Crystal; Symmetry; Case; lab value; Functional; Remark; Result
Ag3TaSe2Te2; Cmm2; neutral Te vacancy, 32-atom cell; -; mTASK; -; "calculated maximum bandgap in the neighbourhood of the Fermi energy 1.883 eV; calculated gap between the highest occupied and lowest unoccupied levels 1.883 eV"
vacancy-ordered double perovskite K2TiCl6; Fm-3m; strontium at the potassium position, 1 of 8 replaced; -; HSE12s; -; "calculated maximum bandgap in the neighbourhood of the Fermi energy 1.938 eV; cell spin magnetic moment 1 μ_B; largest local spin magnetic moment μ_spin 0.225 μ_B"
Y2C3N6; C2/m; arsenic at the nitrogen position (site 2 of 3), doped with 8.33% arsenic; -; r2SCAN0; -; "calculated maximum bandgap in the neighbourhood of the Fermi energy 3.949 eV; calculated gap between the highest occupied and lowest unoccupied levels 3.949 eV"
SnHgS2; P-3m1; -; -; HSE12s; -; "calculated maximum bandgap in the neighbourhood of the Fermi energy 0.269 eV; calculated gap between the highest occupied and lowest unoccupied levels 0.269 eV"
ZnSeO3; Pnma; -; -; HSE06 hybrid DFT; -; "calculated maximum bandgap in the neighbourhood of the Fermi energy 5.141 eV; calculated gap between the highest occupied and lowest unoccupied levels 5.141 eV"
ZnTeMoO6; P2_12_12; vanadium at the molybdenum position, 1 of 4 replaced; -; r2SCAN+rVV10; -; "calculated maximum bandgap in the neighbourhood of the Fermi energy 2.490 eV; calculated gap between the highest occupied and lowest unoccupied levels 0.435 eV"
SrCu2O4; I4_1/a; sulfur at the oxygen position, 1 of 16 replaced; -; HSE06 hybrid DFT; -; "calculated maximum bandgap in the neighbourhood of the Fermi energy 1.626 eV; calculated gap between the highest occupied and lowest unoccupied levels 1.626 eV"
Ga5Al3As2Sb6; Pm; Ge substituting for As (next to 2 Al and 2 Ga), 1 in 4; -; HSE06 hybrid DFT; -; "calculated maximum bandgap in the neighbourhood of the Fermi energy 0.470 eV; calculated gap between the highest occupied and lowest unoccupied levels 0.000 eV"
CaPtAs; Pmc2_1; barium at the calcium position (next to 4 As and 6 Pt), 1 of 8 replaced; undoped CaPtAs (I41md): band gap = 0 eV (a metal, no gap); HSE12+SOC; -; "calculated maximum bandgap in the neighbourhood of the Fermi energy 0.358 eV; calculated gap between the highest occupied and lowest unoccupied levels 0.358 eV"
MgZn2O3; P-3m1; -; MgZn2O3 (alloy, P63mc): band gap = 3.99 eV (film, optical transmission); HSE06 hybrid DFT; -; "calculated maximum bandgap in the neighbourhood of the Fermi energy 3.406 eV; calculated gap between the highest occupied and lowest unoccupied levels 3.406 eV"
InAlS2; Pnma; Pb substituting for In, 6.25% Pb; -; vdW-DF-cx; -; "calculated maximum bandgap in the neighbourhood of the Fermi energy 0.753 eV; calculated gap between the highest occupied and lowest unoccupied levels 0.000 eV"
Cs2MgCrH6; P-3m1; neutral Cs vacancy, 30-atom cell; -; HSE06 hybrid DFT; -; "calculated maximum bandgap in the neighbourhood of the Fermi energy 2.629 eV; calculated gap between the highest occupied and lowest unoccupied levels 0.000 eV; cell spin magnetic moment 7 μ_B; largest local spin magnetic moment μ_spin 2.405 μ_B"
ZnIn2SnO6; R3; germanium at the tin position, 1 of 7 replaced; -; DD-r2SCANH; -; "calculated maximum bandgap in the neighbourhood of the Fermi energy 3.929 eV; calculated gap between the highest occupied and lowest unoccupied levels 3.929 eV"
LaZrSbO6; P312; nitrogen at the oxygen position, doped with 16.7% nitrogen; -; TPSSh; -; "calculated maximum bandgap in the neighbourhood of the Fermi energy 2.139 eV; calculated gap between the highest occupied and lowest unoccupied levels 2.139 eV; cell spin magnetic moment 1 μ_B; largest local spin magnetic moment μ_spin 0.575 μ_B"
FeVO4; I-4m2; -; "FeVO4 (P-1): ordered moment = 4.51 μB (for Fe, the largest of three sites, along the ellipse's major axis, at 2 K, by neutron diffraction); FeVO4 (phase I, P-1): band gap = 2.1 eV"; HSEsol; -; "calculated maximum bandgap in the neighbourhood of the Fermi energy 3.788 eV; calculated gap between the highest occupied and lowest unoccupied levels 3.788 eV; largest local spin magnetic moment μ_spin 3.920 μ_B"
Ca4AsS2Cl; I4/mmm; -; -; TASK; -; "calculated maximum bandgap in the neighbourhood of the Fermi energy 2.505 eV; calculated gap between the highest occupied and lowest unoccupied levels 2.505 eV"
ZnIrF6; R-3; -; -; HSE06 hybrid DFT; -; "calculated maximum bandgap in the neighbourhood of the Fermi energy 2.098 eV; calculated gap between the highest occupied and lowest unoccupied levels 2.059 eV; largest local spin magnetic moment μ_spin 0.793 μ_B"
chalcopyrite AgInS2; I-42d; zirconium at the indium position, doped with 25% zirconium; undoped AgInS2 (chalcopyrite, I-42d): band gap = 1.9 eV; HSE06 hybrid DFT; doubtful: the moment doesn't fit the electron count, so bands are partly filled on this k-mesh; "calculated maximum bandgap in the neighbourhood of the Fermi energy 1.782 eV; calculated gap between the highest occupied and lowest unoccupied levels 0.000 eV; cell spin magnetic moment 0.750 μ_B; largest local spin magnetic moment μ_spin 0.352 μ_B"
Na2SrThTe4; P2/m; -; -; r2SCAN+D3(BJ)-ATM; -; "calculated maximum bandgap in the neighbourhood of the Fermi energy 1.712 eV; calculated gap between the highest occupied and lowest unoccupied levels 1.712 eV"
B3 LiCl; -; cadmium at the lithium position, 1 of 27 replaced; undoped LiCl (phase not stated): band gap = 9.4 eV (minimum gap); HSE06 hybrid DFT; -; "calculated maximum bandgap in the neighbourhood of the Fermi energy 4.199 eV; calculated gap between the highest occupied and lowest unoccupied levels 1.217 eV; cell spin magnetic moment 1 μ_B; largest local spin magnetic moment μ_spin 0.340 μ_B"
Li2MnBr5; Cm; germanium at the manganese position, 1 of 4 replaced; -; RS-DDH; doubtful: the moment doesn't fit the electron count, so bands are partly filled on this k-mesh; "calculated maximum bandgap in the neighbourhood of the Fermi energy 1.721 eV; calculated gap between the highest occupied and lowest unoccupied levels 0.000 eV; cell spin magnetic moment 4 μ_B; largest local spin magnetic moment μ_spin 4.345 μ_B"
Zr2TiSiO8; Cmm2; bismuth at the zirconium position (site 1 of 2), 1 of 8 replaced; -; HSE06 hybrid DFT; -; "calculated maximum bandgap in the neighbourhood of the Fermi energy 1.530 eV; calculated gap between the highest occupied and lowest unoccupied levels 0.909 eV; cell spin magnetic moment 1 μ_B; largest local spin magnetic moment μ_spin 0.175 μ_B"
Sb2Se2Te; R-3m; phosphorus at the antimony position, 1 of 14 replaced; -; HSE06 hybrid DFT; -; "calculated maximum bandgap in the neighbourhood of the Fermi energy 0.956 eV; calculated gap between the highest occupied and lowest unoccupied levels 0.956 eV"
Na3InP2O8; C2/m; germanium at the phosphorus position, 1 of 8 replaced; -; r2SCAN meta-GGA; -; "calculated maximum bandgap in the neighbourhood of the Fermi energy 3.386 eV; calculated gap between the highest occupied and lowest unoccupied levels 0.736 eV"